Calculated properties

| Compound | Space group | System | Functional | Remark | Computed energy band gap [eV] | experimental value |
|---|---|---|---|---|---|---|
| As1 Sb1 Se2 Te1 | R3m | 2D form, layer count 3 | PBE+D3 | doubtful | 0.31 | - |
| YNbO4 | P2/c | - | DFT-LDA | - | 3.31 | YNbO4 (C2/c): band gap 4.1 eV (powder, absorption edge and luminescence excitation) |
| Al1 B1 N2 | P3m1 | (11-20) surface plane, 5.7 Å thick film | GGA-PBE | - | 2.42 | - |
| rock-salt cadmium selenide | - | - | PBE+D3(BJ) | - | 0.00 | CdSe (P63mc): band gap 1.8 eV (0 K) |
| ilmenite-type cadmium metastannate | - | - | GGA-PBEsol | - | 1.04 | band gap 3.07 eV (ilmenite) |
| Ba1 N2 O4 Sr1 Ta2 | I-42m | - | HSE06@PBE | - | 1.95 | Ba1 N2 O4 Sr1 Ta2 (alloy, Pm-3m): band gap 1.95 eV (diffuse reflectance) |
| Mo1 Te4 W1 | C2/m | 2D form, 1L | rev-vdW-DF2 | - | 1.11 | - |
| Hg1 Mg1 O6 Si2 | R3 | - | GGA-PBEsol | - | 2.07 | - |
| Ba3 O12 Pb1 Ti4 | I4mm | - | PBE0 | - | 4.20 | - |
| Ag1 Li3 | Fm-3m | (110) surface plane, 9.1 Å thick film | PBE+D4 | - | 0.00 | - |
| boron nitride | P-6m2 | 2D form, 1L | DFT-LDA | - | 4.62 | BN (P-6m2): optical gap 5.83 eV (film, 1 layer, UV-vis absorption) |
| S1 Se1 Te1 Zn3 | P3m1 | (11-20) surface plane, 6.1 Å thick film | GGA-PBE | - | 1.92 | - |
| C3 Hf2 N3 Zr4 | C2/m | - | DFT-LDA | - | 0.00 | - |
| monoclinic gallium sesquisulfide | Cc | - | HSE06@PBE | - | 2.60 | band gap 3.4 eV |
| Mg4 Se3 Te1 | Cm | (010) surface plane, 6.5 Å thick film | DFT-LDA | - | 2.67 | - |
| Be3 Cd1 S3 Se1 | R3m | (11-20) surface plane, 7.2 Å thick film | HSE03 | - | 3.05 | - |